Crystal & Space group & Case & Functional & Remark & Mean atomic volume [Å³/atom] & lab value \\
\hline
MgAl2B6 & P6/mmm & - & PBEsol & - & 8.7 & - \\
SbGa3N2As2 & Cm & at 3 GPa & PET-MAD-S 1.6 (machine-learned potential) & - & 17.8 & - \\
CaF$_{2}$I$_{2}$Rb$_{2}$ & I4/mmm, tetragonal & - & OFR2 & - & 28.2 & - \\
Cl$_{4}$Li$_{2}$Mg & Cmmm, orthorhombic & - & LAK & - & 19.5 & - \\
Sc4Ru3Pd & I4/mmm & - & PBEsol & - & 16.1 & - \\
AgHfZr & I4mm, tetragonal & - & N12 & - & 20.5 & - \\
Ga2Br3I3 & P-6 & at 3 GPa & r2SCAN+D3(BJ) & - & 31.5 & - \\
BBaF$_{5}$ & Pmn2$_{1}$, orthorhombic & - & PBEsol & - & 13.5 & - \\
C14H4Te12 & P-1 & - & rVV10 & - & 20.9 & - \\
TiNi2Sb & Fm-3m & - & PBEsol & - & 13.8 & - \\
MnB4 & Pnnm & +0.75% uniaxial strain along [100] & r2SCAN & - & 7.2 & unstrained MnB4 (C2/m): volume = 7.33 Å³/atom (diffraction) \\
C2Cl4N3P & Cmcm & at 1.5 GPa & HSE06+D3 & - & 18.3 & - \\
Al$_{4}$GaN$_{2}$P$_{3}$ & R3m, rhombohedral & - & r2SCAN & - & 16.3 & - \\
Al$_{2}$Au$_{3}$Sr & P6/mmm, hexagonal & - & HSE06 & - & 20.4 & - \\
Sc4C2SbAs & P-6m2 & +1% biaxial strain in the (11-20) plane & vdW-DF3-opt2 & - & 17.1 & - \\
InAl2NSb2 & Cm & - & LDA & - & 21.8 & - \\
thallium hexachlorostannate (Tl$_{2}$SnCl$_{6}$) & Fm$\bar{3}$m, cubic & under biaxial strain of -1.5% in the (001) plane & PET-OMat-S (machine-learned potential) & - & 29.7 & unstrained Tl2SnCl6 (Fm-3m): volume = 27.53 Å³/atom (diffraction) \\
MgRhRuZr & P$\bar{4}$3m, cubic & - & PBEsol & - & 15.9 & - \\
NbS3-I & P-1 & -1.6% biaxial strain in the (001) plane & rev-vdW-DF2 & - & 18.6 & - \\
Ge$_{14}$PbSi & P3m1, trigonal & - & GFN1-xTB (tight binding) & - & 25.1 & - \\
NbNi$_{7}$ & Fm$\bar{3}$m, cubic & - & MS-PBEl & doubtful & 11.3 & - \\
C$_{2}$F$_{2}$O$_{4}$Xe & C2/m, monoclinic & pressure: 0.5 GPa & HSE06+D3(BJ) & - & 17.1 & - \\
ordered AlTe$_{0.5}$Se$_{0.5}$ & P$\bar{6}$m2, hexagonal & - & r2SCAN+D3(BJ) & - & 28.0 & - \\
Cu$_{2}$S$_{2}$SiTe & Imm2, orthorhombic & - & r2SCAN & - & 20.1 & - \\